{"compound": "CoFe", "space_group": "R-3m", "method": "PBE", "D(E) averaged from about 0.2 eV below to about 0.2 eV above EF [states/eV per atom]": 1.225, "average vF [10⁵ m/s]": 2.763, "DOS spin polarization near EF [%]": -31.91, "largest local spin magnetic moment μ_spin [Bohr magnetons]": 2.384, "experimental value": "CoFe (Pm-3m): ordered moment = 2.9 μB (for Fe)"}
{"compound": "LiScO2", "space_group": "I41/amd", "method": "vdW-DF", "calculated direct gap Eg,dir [eV]": 3.962}
{"compound": "AgLuS2", "space_group": "I4_1/amd", "method": "PBE", "hole conductivity effective mass (directional harmonic mean) [m_0]": 0.462}
{"compound": "Cd3Se4Zn", "space_group": "P-43m", "method": "Stillinger-Weber (force field)", "mean atomic volume [Å³ per atom]": 26.4}
{"compound": "MnSe", "space_group": "Pmc2_1", "system": "-1% axial strain in the [100] direction", "method": "LDA", "mean atomic volume [Å³ per atom]": 21.5, "experimental value": "unstrained MnSe (P63mc): volume = 24.70 Å³/atom (diffraction)"}
{"compound": "FeO3Ti", "space_group": "R3m", "method": "PET-OMat-S (machine-learned potential)", "mean atomic volume [Å³ per atom]": 15.3, "experimental value": "FeO3Ti (R-3): volume = 10.53 Å³/atom (diffraction)"}
{"compound": "KLaNb2O6", "space_group": "P4/mmm", "method": "PBE", "formation energy [eV per atom]": -2.77}
{"compound": "SnGeN2", "space_group": "Ima2", "method": "PBE0@PBE", "calculated bandgap [eV]": 1.89}
{"compound": "HfO4Zr", "space_group": "R-3m", "method": "PBE", "mean atomic volume [Å³ per atom]": 11.0}
{"compound": "GeSn", "space_group": "P-3m1", "method": "PET-MAD-S 1.6 (machine-learned potential)", "formation energy [eV per atom]": 0.13}
{"compound": "Hf2ZrCN", "space_group": "R3m", "system": "-1% biaxial strain in the (0001) plane", "method": "r²SCAN", "lattice parameter along the a axis [Å]": 3.241, "lattice parameter c [Å]": 23.90, "ρ_calc [g/cm^3]": 10.87, "average nearest-neighbor distance [Å]": 2.228, "smallest first-neighbour distance of carbon [Å]": 2.209, "longest C bond length in the first coordination shell [Å]": 2.363}
{"compound": "Na2O", "space_group": "Pn-3m", "system": "on the lattice of Ag2O", "method": "SevenNet-0 (machine-learned potential)", "elastic stiffness coefficient c11 [GPa]": 33.90, "elastic stiffness coefficient c12 [GPa]": 56.20, "elastic stiffness coefficient c44 [GPa]": 9.97}
{"compound": "BaBiSr", "space_group": "I4/mmm", "system": "-1% biaxial strain parallel to (001)", "method": "PBEsol", "lattice strain Δd/d0 of the (001) planes [%]": 0.537}
{"compound": "GaInN2", "space_group": "P3m1", "method": "HSEsol", "calculated direct gap Eg,dir [eV]": 1.359, "experimental value": "In0.5Ga0.5N (alloy, wurtzite, P63mc): band gap = 1.75 eV (film, 295 K, optical absorption)"}
{"compound": "Ca2LiGe", "space_group": "F-43m", "method": "PBE", "formation energy [eV per atom]": -0.16}
{"compound": "CdMgO4Zn2", "space_group": "P3m1", "system": "+1.5% biaxial strain parallel to (0001)", "method": "MACE-MPA-0 (machine-learned potential)", "ΔE vs. the undeformed cell [meV per atom]": 2.801, "average in-plane normal stress (+ tensile, − compressive) [GPa]": 2.189}
{"compound": "C4Si3W", "space_group": "P3m1", "method": "PET-OMAD-S (machine-learned potential)", "mean atomic volume [Å³ per atom]": 10.9}
{"compound": "In4SSe3", "space_group": "R3m", "method": "r²SCAN+D3(BJ)", "hole conductivity effective mass (directional harmonic mean) [m_0]": 0.180}
{"compound": "AlGa2InO6", "space_group": "Cm", "method": "PBE", "formation energy [eV per atom]": -2.01}
{"compound": "HfHg2", "space_group": "Fd-3m", "method": "PBEsol", "minimum optical phonon frequency ω_min at the Γ point (imaginary modes negative) [cm^-1]": -63.80}
{"compound": "Sc3InN4", "space_group": "C2/m", "system": "-1% biaxial strain in the (001) plane", "method": "LDA", "calculated direct gap Eg,dir [eV]": 1.417}
{"compound": "SnSi4", "space_group": "R3m", "method": "PBEsol", "mean atomic volume [Å³ per atom]": 22.6}
{"compound": "CN2Zr3", "space_group": "P-3m1", "system": "-1% biaxial strain parallel to (0001)", "method": "PBEsol", "lattice strain Δd/d0 of the (0001) planes [%]": 0.729}
{"compound": "Mo2Zr Laves phase", "method": "MACE-MPA-0 (machine-learned potential)", "formation energy [eV per atom]": -0.14, "experimental value": "formation enthalpy = -17.4 kJ/mol (powder, high-temperature direct synthesis calorimetry)"}
{"compound": "MoSe4V", "space_group": "P-6m2", "method": "r²SCAN+rVV10", "net magnetic moment μ [μB/atom]": 0.16}
{"compound": "N6NbTa5", "space_group": "R3", "method": "r²SCAN", "remark": "doubtful: it includes the strain energy of another functional's geometry", "formation energy [eV per atom]": -0.93}
{"compound": "Cd3SSe2", "space_group": "P-3m1", "method": "PBE", "remark": "doubtful", "D(E) averaged from about 0.2 eV below to about 0.2 eV above EF [states/eV per atom]": 0.136}
{"compound": "AsNb2P", "space_group": "Cc", "method": "PET-MAD-S 1.6 (machine-learned potential)", "mean atomic volume [Å³ per atom]": 16.8}
{"compound": "BaSr2Sn3O9", "space_group": "P4/mmm", "system": "+1.6% uniaxial strain along [110]", "method": "PBEsol", "ΔE vs. the undeformed cell [meV per atom]": 2.315, "uniaxial stress σ (positive in tension) [GPa]": 3.592}
{"compound": "Ga3InSb4", "space_group": "R3m", "method": "PET-OMat-S (machine-learned potential)", "mean atomic volume [Å³ per atom]": 31.6}
{"compound": "GeN8Si2Sn3", "space_group": "Imm2", "method": "WC", "calculated direct gap Eg,dir [eV]": 0.851}
{"compound": "As2Ga3P", "space_group": "Imm2", "method": "GW (G0W0 from PBE)", "calculated bandgap [eV]": 1.74}